Simulation summary

With Hartree-Fock, we obtain for zinc telluride (space group P42/mnm) (under +3% shear between [110] and [001]) a theoretical band gap of 8.0 eV. Experimentally, unstrained ZnTe (F-43m) has a band gap of 2.39 eV (2 K).

Calculations on CdSnBi2 (space group Pmmn) (at the lattice parameters of HgSnBi2) with HSE06 yield a theoretical band gap of 0.0 eV.

With rVV10, we obtain for C5H5NO3S (space group P21/c) (pressurized to 1.5 GPa) (remark: doubtful) a hole mass (harmonic mean over directions) of 8.138 m_e.

With optPBE-vdW, we obtain for BaCa2Cu2Ga2 (space group R-3m) a theoretical band gap of 0.0 eV.

Calculations on Zr2S3 (space group C2/m) ([100] axis strained uniaxially by -2.25%) with BLYP yield a density of states within about 0.2 eV of the Fermi level of 0.479 states/eV per atom.

With PBEsol, we obtain for Ru4Rh3Co (space group Pm) (-0.8% biaxial strain in the (001) plane) a longest distance from Co to its first shell of neighbours of 2.677 Å and a strain normal to the (001) plane of 0.492 %.

With SCAN, we obtain for TaMoW2 (space group Fm-3m) a density of states within about 0.2 eV of the Fermi level of 0.425 states/eV per atom.

Calculations on CrMoN2 (space group P-3m1) with PET-OMat-S (machine-learned potential) yield a volume of 9 Å³ per atom.

With vdW-DF-cx, we obtain for V2Se5 (space group Pmmn) (remark: doubtful: it includes the strain energy of another functional's geometry) a formation energy of -0.3 eV per atom.

With LDA, we obtain for IrPt2PdSi4 (space group Pm) a density of states within about 0.2 eV of the Fermi level of 0.238 states/eV per atom.

With WC, we obtain for Ga4AsBi3 (space group P-43m) a density of states within about 0.2 eV of the Fermi level of 0.091 states/eV per atom.

With PBEsol, we obtain for Pt2Cd2SeTe3 (space group I4/mmm) a formation energy of -0.1 eV per atom.

With DD-PBE0, we obtain for BaCa2MgSi2O8 (space group P-3m1) a theoretical band gap of 7.7 eV.

Calculations on HfTaV2O6 (space group R3) (pressurized to 5 GPa) with CHGNet 0.3.0 (machine-learned potential) yield a volume of 12 Å³ per atom.

Calculations on Cd5Hg2STe6 (space group Cm) (+2.4% (001) biaxial strain, out-of-plane dimension fixed) with HSE06 (remark: doubtful: two programs disagree under PBEsol) yield an energy relative to the unstrained cell of 9.849 meV/atom.

With r2SCAN, we obtain for 2H-CuAlO2 (space group P63/mmc) (remark: doubtful) a hole mass (harmonic mean over directions) of 5.005 m_e. Experimentally, CuAlO2 (delafossite 3R, R-3m) has a hole mass of 0.9 m_e (single crystal, in the basal plane, 300 K, ARPES).